Calculated properties

AcAuPb (P63mc) / DFT (r2SCAN) / V/N 29.6 Å³ per atom
Pa2HfIn4 (P4/mbm) / DFT (r2SCAN) (remark: the magnetic order is undecided) / magnetic moment per atom 0.00 μB per atom
Y2Bi4O9 (C222) / hybrid DFT (HSE06) / V/N 16.4 Å³ per atom
Mo5Re3 (Im-3m) / PBEsol with the coupling to phonons / γ 38.01 mJ/(mol K²)
Hf6N (R-3) / DFT (r2SCAN) / enthalpy of formation -0.61 eV atom⁻¹
Lu2IrPd (Amm2) / DFT (r2SCAN) / enthalpy of formation -0.93 eV atom⁻¹
Cs4Zr3Se14 (C2/c) / r²SCAN+rVV10 / V/N 32.6 Å³ per atom; vs expt.: volume 31.93 Å³/atom (153 K, diffraction)
YRu2Si2 (I4/mmm) / r²SCAN, from the optical spectrum / plasma frequency of the conduction electrons 4.67 eV
ZrO(SO4) (Cmcm) / r²SCAN+D4 / energy relative to competing phases 20 meV per atom
sulvanite-type copper tantalum telluride / r²SCAN+rVV10 / V/N 25.7 Å³ per atom
ordered Ge0.25Si0.75 (I-42d) / DFT (r2SCAN) / magnetic moment per atom 0.00 μB per atom
sodium nitrate (P-62c) / hybrid DFT (HSE06) / calculated band gap E_g 4.50 eV
NbRuB (P-62m) / DFT (r2SCAN) / enthalpy of formation -0.58 eV atom⁻¹
LaCuSi (P-6m2) / r²SCAN+rVV10 / principal component of the electric field gradient at the copper nucleus 9.92 10²¹ V/m² / field-gradient asymmetry (V_xx − V_yy)/V_zz at the Cu nucleus 0.00 / zero-field ⁶³Cu NQR line frequency 26.40 MHz / ⁶³Cu quadrupole coupling constant 52.79 MHz
DyRhBi (F-43m) / DFT-PBEsol / logarithmic average phonon frequency ω_log 11.2 meV / London magnetic penetration depth of the defect-free crystal 59 nm / ξ_0 (clean limit) 260 nm / superconducting gap anisotropy on the Fermi surface 14 % / electron–phonon coupling constant times mean square phonon energy 89 meV²
KGa2 (Imma) / DFT-PBE / calculated band gap E_g 0.00 eV